When Y2Sc4AlGaN8 (Cmmm, #65) is calculated with PET-OMAD-S (machine-learned potential), the isotropic shear modulus μ (Hill approximation) is 125.5 GPa, the Hill Young's modulus E_H is 308.4 GPa, the maximum zone-centre phonon frequency ω_max of the modelled cell is 678.6 cm⁻¹, the VRH Poisson's ratio is 0.229, the speed of sound (longitudinal, polycrystalline) is 8.365 km s⁻¹ and the v_t (polycrystal) is 4.961 km s⁻¹.
When the (010) surface of NbMo (Cmmm) (9.2 Å film) is calculated with PBE, the mean density of states in a window of roughly ±0.2 eV centred on E_F is 0.921 states/eV per atom.
We ran PBE on a neutral C self-interstitial (C_i) in NbMo2CN2 (P-6m2, #187) (pure-element reservoirs, 24-atom supercell) (remark: doubtful: it includes the strain energy of another functional's geometry) and found that its defect formation enthalpy ΔH_f is 6.2 eV.
We ran LAK on double perovskite Sr2MgWO6 (I4/m, #87) and found that its calculated width of the largest electronic gap close to E_F is 3.568 eV and its calculated HOMO-LUMO gap is 3.568 eV. In experiments on it, the optical gap is 3.6 eV (at room temperature, from the onset of optical absorption).
When a neutral Ga vacancy (site 4 of 4) in InGa4Al2Sb7 (P1) (28-atom cell, from the pure elements) is calculated with PBE, the defect formation enthalpy ΔH_f is 2.2 eV.
We ran vdW-DF-cx on the (10-10) GaN surface (film thickness 5.5 Å) (remark: doubtful: it includes the strain energy of another functional's geometry) and found that its surface formation energy is 1.9 J/m².
We ran PBEsol on Hg5S3Se2 (R3m, #160) and found that its calculated bandgap is 0.0 eV.
When a neutral Al vacancy (next to 4 Ag and 8 Al) in Ag3Al4 (I4/mmm) (35-atom cell) is calculated with LDA (remark: doubtful), the mean density of states in a window of roughly ±0.4 eV centred on E_F is 0.332 states/eV per atom.
We ran SCAN on the (10-10) wurtzite CdS surface (P63mc, #186) (film thickness 18.2 Å) (remark: doubtful: it includes the strain energy of another functional's geometry) and found that its surface formation energy is 0.4 J/m².
When a 2D slab of TiSnS4 (C2/m, #12) (number of layers: 2) is calculated with PBE+D3(BJ) (remark: doubtful), the mean density of states in a window of roughly ±0.2 eV centred on E_F is 0.134 states/eV per atom.
We ran MACE-MPA-0 (machine-learned potential) on Cs4SnPb3Cl12 (Im-3m) and found that its Debye temperature from elastic constants is 164.0 K.
When W3MoS8 (P-6m2, #187) is calculated with r2SCAN, the calculated width of the largest electronic gap close to E_F is 0.937 eV and the calculated HOMO-LUMO gap is 0.937 eV. When Mo0.25W0.75S2 (alloy, P63/mmc) is measured, the optical gap is 1.9 eV (1 layer, reflectance contrast at room temperature).
We ran SevenNet-0 (machine-learned potential) on YSc2N3 (Immm, #71) and found that its bulk elastic modulus is 199 GPa.
We ran PBEsol on a neutral As-site vacancy (VAs) in In2NAs (R3m, #160) (52-atom supercell) and found that its mean density of states in a window of roughly ±0.4 eV centred on E_F is 0.168 states/eV per atom.
When Al is calculated with MS2, the mean density of states in a window of roughly ±0.2 eV centred on E_F is 0.385 states/eV per atom and the Fermi velocity averaged over the Fermi surface is 15.14 10⁵ m/s.
When the (100) PdNiSi2 surface (Pmn21, #31) (film thickness 5.1 Å) is calculated with revPBE (remark: doubtful), the mean density of states in a window of roughly ±0.2 eV centred on E_F is 0.377 states/eV per atom.
When the (010) baddeleyite-type NbNO surface (P21/c, #14) (film thickness 10.0 Å) is calculated with vdW-DF-cx (remark: doubtful: it includes the strain energy of another functional's geometry), the surface formation energy is 3.2 J/m².
We ran PBE+D3(BJ) on a sheet of AgBiAsCl (R3m) (4 layers) and found that its cleavage energy E_cl is 1.1 J/m².
We ran PBEsol+D3(BJ) on the (010) Sb4Se3Te3 surface (C2/m, #12) (film thickness 8.3 Å) (remark: doubtful: it includes the strain energy of another functional's geometry) and found that its surface formation energy is 0.7 J/m².
We ran PBE on Hf replacing Ca (HfCa) in CaB6 (Pm-3m, #221) (1 out of 8) and found that its ΔE_sub is 2.8 eV.
When In4Sb3As (P-43m, #215) is calculated with PBEsol, the E_mix (ref. InAs and InSb, both F-43m) is 14.69 meV/atom.
We ran r2SCAN on Pb4SO3 (Pm, #6) and found that its conduction-band effective mass is 0.78 m0.
We ran vdW-DF-cx on a 2D slab of antimonselite (Sb2Se3) (1L) (remark: doubtful: it includes the strain energy of another functional's geometry) and found that its formation energy from the elements is -0.1 eV per atom.
We ran vdW-DF2 on the (101) surface of Cs2SnBr2I4 (I4/mmm) (20.5 Å film) (remark: doubtful: it includes the strain energy of another functional's geometry) and found that its surface formation energy is 0.2 J/m².